Ag2SeO4 (Fddd) was studied in self-consistent phonons (a learned potential corrected by r2SCAN, on DFT's structure as the potential relaxed it when warm), where its mean atomic volume at 300 K by SCPH with an r²SCAN-corrected machine-learned force field equals 14.97 A^3/atom and its anharmonicity measure σ at 300 K from SCPH with an r2SCAN-corrected potential equals 0.28. Measurements on it find a volume of 14.60 Å³/atom (diffraction).
Within self-consistent phonons (a learned potential corrected by r2SCAN, on DFT's structure as the potential relaxed it when warm), CuSmBaS3 (#63) is found to have a mean atomic volume at 300 K by SCPH with an r²SCAN-corrected machine-learned force field of 24.27 A^3/atom, an anharmonicity measure σ at 300 K from SCPH with an r2SCAN-corrected potential of 0.27 and an anharmonicity measure σ^A at 300 K without zero-point motion (SCPH, r2SCAN-corrected potential) of 0.27.